zirconium orthosilicate [Imm2, orthorhombic] | GGA-PBEsol | theoretical electronic band gap: 5.0 eV; vs experimental value: ZrSiO4 (phase not stated): band gap = 6.5 eV
GeHf3O8 [P-4m2, tetragonal] | GGA-PBEsol (remark: doubtful) | theoretical electronic band gap: 1.2 eV
lanthanum yttrium aluminum oxide La2YAlO6 [Pm, monoclinic] | B3LYP | theoretical electronic band gap: 5.0 eV
gallium aluminum arsenide GaAlAs2 [P3m1, trigonal], (0001) plane strained biaxially by -1.5% | HSE06@PBE | theoretical electronic band gap: 1.6 eV
Pt2Si [P-62m], +2.4% uniaxial strain along [0001] | r²SCAN+rVV10 | theoretical electronic band gap: 0.0 eV
bismuth tantalum selenide BiTaSe4 [Cmmm, orthorhombic] | HSE | theoretical electronic band gap: 0.0 eV
cobalt antimony sulfide [P213, cubic], -0.5% strain applied along the [001] axis | PBE0 (remark: doubtful: the step to a band edge, which was taken from another method's bands, may not hold here) | theoretical electronic band gap: 2.2 eV; vs experimental value: unstrained CoSbS (Pbca): band gap = 0.69 eV (polycrystal, Arrhenius slope of the intrinsic resistivity above 700 K)
4H-carbon | DFT-LDA | theoretical electronic band gap: 4.5 eV; vs experimental value: C (diamond, Fd-3m): band gap = 5.5 eV (298 K)
gallium aluminum nitride Ga2AlN3 [P3m1, trigonal], +3% [11-20] uniaxial strain, lateral dimensions fixed | B3LYP | theoretical electronic band gap: 4.0 eV; vs experimental value: Ga2AlN3 (alloy, P63mc): band gap = 4.09 eV (film, photoluminescence peak)
HfSSe, sheet | HSE06@PBE | theoretical electronic band gap: 1.4 eV
IrAl2 [P4/mmm], +3% biaxial strain in the (001) plane, other dimensions held | r²SCAN | theoretical electronic band gap: 0.0 eV
magnesium zinc oxide MgZnO2 [P3m1, trigonal] | rSCAN | theoretical electronic band gap: 2.3 eV; vs experimental value: Mg0.5Zn0.5O (alloy): band gap = 4.5 eV (film)
intermetallic Fe2PtNi [Pmmm, orthorhombic], (010) plane strained biaxially by -1.6% | DFT-LDA | theoretical electronic band gap: 0.0 eV
SSe3Sn2 [P-3m1, trigonal] | HSE06@PBE | theoretical electronic band gap: 1.3 eV
CCdFKO3 [P-6m2, hexagonal] | GW (G0W0@PBE) | theoretical electronic band gap: 3.9 eV; vs experimental value: optical gap = 5.46 eV (powder, UV-vis diffuse reflectance)
CuAu-ordered GaInSb2, (001) plane strained biaxially by +0.5% | GGA-PBEsol | theoretical electronic band gap: 0.0 eV; vs experimental value: unstrained Ga0.5In0.5Sb (alloy, F-43m): band gap = 0.34 eV